Calculated properties

CoPtCu2 in Cmmm, on the lattice of CoNiCu2 by DFT (LDA) -> theoretical energy band gap 0.00 eV
HfZr3O8 in Amm2, #38, +1.5% biaxial strain parallel to (010) by DFT-PBEsol -> theoretical energy band gap 4.06 eV
CaCO3 in Pnma, #62 by DFT-PBEsol -> theoretical energy band gap 4.68 eV
BaLa2TiO6 in R32, #155 by r2SCAN0 -> theoretical energy band gap 4.54 eV
GaAsP2Se6 in P2_1, #4, +2% biaxial strain parallel to (100) by PBE0@PBE -> theoretical energy band gap 1.73 eV
Pb2SSe in P4/nmm, #129, P = 1.5 GPa by PBE0@PBE -> theoretical energy band gap 1.37 eV; vs experiment: PbS0.5Se0.5 (alloy, Fm-3m) at ambient pressure: band gap 0.33 eV (300 K)
Li4TaBiNb2O12 in R3, #146, [0001] axis strained by +3%, remaining dimensions unchanged by optB88-vdW -> theoretical energy band gap 1.74 eV
InGaNSb in P3m1, #156 by RPBE -> theoretical energy band gap 0.00 eV
Pt2NiGe2 in Amm2, #38, P = 7.5 GPa by DFT-PBEsol -> theoretical energy band gap 0.00 eV
MgCd3Zn2O6 in P3m1, #156, P3m1-ordered, unlike-pair fraction 0% by PBE+D4 -> theoretical energy band gap 0.00 eV
HfZrO4 in P2_1/m, #11, +2% biaxial strain parallel to (001) by rSCAN -> theoretical energy band gap 4.75 eV
YGaAl2N4 in P-42m, #111 by HSEsol -> theoretical energy band gap 3.05 eV
K2TaNbO6 in P4/mmm, #123, applied [100]–[001] shear of +1.2% by r2SCAN+rVV10 -> theoretical energy band gap 1.84 eV; vs experiment: unstrained KTa0.5Nb0.5O3 (alloy): band gap 3.6 eV
KPb2 in Fd-3m, #227 by TPSS -> theoretical energy band gap 0.00 eV
Ga3AlB2N6 in Cm, #8, P = 5 GPa by rSCAN -> theoretical energy band gap 3.33 eV
MgCr2O4 in Cmc2_1, #36 by DFT (LDA) -> theoretical energy band gap 1.05 eV; vs experiment: MgCr2O4 (Fd-3m): band gap 3.47 eV (nanostructure, UV-vis absorbance)
15R-SiC by PBE+D3 -> theoretical energy band gap 1.97 eV; vs experiment: band gap 3.0 eV (15R, indirect)
Cd in P6/mmm by DFT-PBE -> theoretical energy band gap 0.00 eV; vs experiment: Cd (P63/mmc): band gap 0 eV (a metal, no gap)
Ga4Ge in R-3m by vdW-DF2 -> theoretical energy band gap 0.00 eV
CaGe2 in P-3m1, #164 by DFT-PBEsol -> theoretical energy band gap 0.00 eV
SnS2 in Fd-3m, +1% uniaxial strain along [110] by DFT-PBEsol -> theoretical energy band gap 1.02 eV; vs experiment: unstrained SnS2 (berndtite, P-3m1): band gap 2.1 eV
AgTaO3 in Pm-3m, -1% biaxial strain in the (001) plane by GW (G0W0@PBE) -> theoretical energy band gap 2.70 eV
CaSn2ZnSe4 in P4mm, #99, P = 2 GPa by DFT-HSE06 -> theoretical energy band gap 0.00 eV
ScLuAl2O6 in P21/c by DFT-HSE06 -> theoretical energy band gap 4.78 eV
MnFe5Se6 in P-3m1, +2.4% biaxial strain in the (0001) plane by DFT (LDA) -> theoretical energy band gap 0.00 eV
GaSbP2 in P-4m2, #115, cell parameters taken from GaAlP2 by HSE03 -> theoretical energy band gap 0.00 eV
Ta2NbAl9 in Fmmm, #69 by DFT-PBE -> theoretical energy band gap 0.00 eV
TiNbSiGe in Pmm2, -2% biaxial strain in the (001) plane by DFT-PBEsol -> theoretical energy band gap 0.00 eV
HfW2ZrO8 in P2/m, #10 by AM05 -> theoretical energy band gap 0.00 eV
PbCd3Se4 in Cm, #8, +2.4% biaxial strain parallel to (100) by HSE06@PBE -> theoretical energy band gap 1.55 eV
Li3P in P6/mmm, #191 by DFT-PBE -> theoretical energy band gap 1.01 eV
GeSiO4 in F-43m, #216 by GW (G0W0@PBE) -> theoretical energy band gap 7.37 eV